Zr2TaSi6 (C222, No. 21); PET-OMat-S (machine-learned potential); lowest optical phonon frequency at Γ (imaginary shown as negative) 105.3 cm^-1
ordered RbIn0.5Al0.5S2 (P2/m, No. 10); DFT (LDA) (remark: doubtful: it includes the strain energy of another functional's geometry); formation energy -1.14 eV atom⁻¹
ordered Sc3ZnAl0.5In1.5 (I4mm, No. 107); DFT-PBEsol; V/N 19.9 Å³ per atom
TiRu2 (Cmmm); SG4; V/N 14.1 Å³ per atom
ordered Sn0.5Ge0.25Si0.25 (C2/m, No. 12); optB86b-vdW; calculated energy gap 0.00 eV
TiGeO4 (Cmmm, No. 65), on the lattice of HfGeO4; DD-PBE0; calculated energy gap 2.31 eV
ordered Na0.5Rb0.5SrCl3 (R3, No. 146); PET-OMAD-S (machine-learned potential) (remark: without LO-TO splitting); highest-frequency Γ mode without LO–TO splitting 232 cm^-1
PbH4O2BrCl (Cm, No. 8); DFT-PBEsol; V/N 19.1 Å³ per atom
Ga2GeSe (I-42d, No. 122); MS-PBEl; effective mass of electrons 0.03 m_e
B1 CaO, -1.6% biaxial strain in the (111) plane; DFT (LDA); energy relative to the unstrained structure 5.757 meV per atom; average in-plane stress (tensile positive) -4.415 GPa
Pt2PdAl (Fmmm, No. 69); DFT (r2SCAN); V/N 14.7 Å³ per atom
EuAgSeF (P4/nmm, No. 129); hybrid DFT (HSE06) (remark: doubtful); calculated energy gap 1.25 eV; vs observed: band gap 2.11 eV (powder, diffuse reflectance spectroscopy)
Ta2NbB4 (Immm), on the lattice of Ta2VB4; hybrid DFT (HSE06); near-Fermi-level density of states (DOS, window half-width ≈ 0.2 eV) 0.218 states/eV per atom
chalcopyrite MgSiAs2, at 1 GPa; DFT-PBEsol (remark: doubtful); static dielectric constant ε0 12.4
CdYAsSe (R3m, No. 160); hybrid DFT (HSE06); calculated energy gap 1.75 eV
Mo2Ru4RhAl (R-3m, No. 166); hybrid DFT (HSE06); calculated energy gap 0.00 eV